Simulation summary

SevenNet-l3i5 (machine-learned potential) gives CuAl2-type NiTa2 a cell volume per atom of 15.7 Å³/atom. When it is measured, the volume is 15.69 Å³/atom (diffraction).
PET-MAD-S 1.6 (machine-learned potential) predicts that ThCsS2F [P21/m] has a cell volume per atom of 32.0 Å³/atom.
r2SCAN+rVV10 predicts that CdPb2O2Cl2 [C2/m] has a cell volume per atom of 21.5 Å³/atom.
MS1 gives ScInBiO2 [I4mm] a cell volume per atom of 18.4 Å³/atom.